r2SCAN+D4 predicts that BiTe2 (C2/m, no. 12) has a cell volume per atom of 35.6 A^3/atom.
r2SCAN gives Cs5Mo4AsO16 (P-1, no. 2) a cell volume per atom of 20.2 A^3/atom.
HSE06+D3 gives ordered In0.25Al0.75Sb (I-42m, no. 121) a cell volume per atom of 29.3 A^3/atom.
PBEsol predicts that Ba3BeO3(O2) (Pma2) has a cell volume per atom of 17.4 A^3/atom.
r2SCAN predicts that BaSi2Se5 (I-42d, no. 122) has a cell volume per atom of 29.3 A^3/atom.
LDA gives LaWN3 (C2/c) a cell volume per atom of 15.8 A^3/atom.
r2SCAN gives LaRuGe (P4/nmm, no. 129) a cell volume per atom of 22.2 A^3/atom.
r2SCAN+U gives MgNiScTaO6 (R3, no. 146) a cell volume per atom of 10.9 A^3/atom.
r2SCAN predicts that MnCo2Ni2Al5 (R-3m, no. 166) has a cell volume per atom of 12.1 A^3/atom.
r2SCAN gives BaRuIrAs2 (I-4m2) a cell volume per atom of 21.6 A^3/atom.
r2SCAN predicts that Ti9Pt2C8 (I4/mmm, no. 139) has a cell volume per atom of 11.1 A^3/atom.
HSE06 predicts that ordered CuIn0.5Ga0.5O2 (P-3m1, no. 164) has a cell volume per atom of 12.3 A^3/atom.
r2SCAN gives La4Ru15SbAs45Te3 (R3) a cell volume per atom of 19.1 A^3/atom.
r2SCAN+U+rVV10 predicts that Mn3(SeO3)4 (P-1, no. 2) has a cell volume per atom of 13.9 A^3/atom.
r2SCAN gives LiBa3LuSi2N6 (Cc, no. 9) a cell volume per atom of 16.7 A^3/atom.
r2SCAN+rVV10 predicts that AgRh2Te4 (C2/m) has a cell volume per atom of 24.1 A^3/atom.
r2SCAN+rVV10 predicts that LiSr2CuAs2 (P-6m2, no. 187) has a cell volume per atom of 22.6 A^3/atom.
r2SCAN predicts that VRu5Ir2 (Amm2, no. 38) has a cell volume per atom of 13.6 A^3/atom.
r2SCAN predicts that RbHf9N10 (P-3m1) has a cell volume per atom of 12.4 A^3/atom.
HSE06 gives ordered BeTe0.2S0.8 (P21, no. 4) a cell volume per atom of 15.7 A^3/atom.
r2SCAN+rVV10 gives Ca3PbSe4 (I4/mmm) a cell volume per atom of 26.7 A^3/atom.
r2SCAN+rVV10 predicts that chalcopyrite silver indium diselenide (I-42d, no. 122) has a cell volume per atom of 27.6 A^3/atom. Experiment gives it a volume of 27.27 Å³/atom (diffraction).
PBE0 gives Ca18Mg5PtO24 (P1, no. 1) a cell volume per atom of 12.8 A^3/atom.
r2SCAN gives Ta5HgBi2 (P4/mmm) a cell volume per atom of 23.0 A^3/atom.
r2SCAN+rVV10 predicts that Cs2UO4 (Pbam) has a cell volume per atom of 20.8 A^3/atom.
r2SCAN gives MgAuScO3 (P21/m, no. 11) a cell volume per atom of 12.2 A^3/atom.
r2SCAN+rVV10 gives SnGe6 (R-3) a cell volume per atom of 24.1 A^3/atom.
r2SCAN gives AcNi5 (P6/mmm, no. 191) a cell volume per atom of 14.6 A^3/atom.
r2SCAN gives Mo2GeC (P63/mmc) a cell volume per atom of 13.1 A^3/atom.
r2SCAN gives CoNi2 (P63/mmc, no. 194) a cell volume per atom of 10.6 A^3/atom.
r2SCAN predicts that CoNiSn3 (Pnma, no. 62) has a cell volume per atom of 18.5 A^3/atom.
r2SCAN predicts that Ni2RuWRe2O11F (Amm2, no. 38) has a cell volume per atom of 10.8 A^3/atom.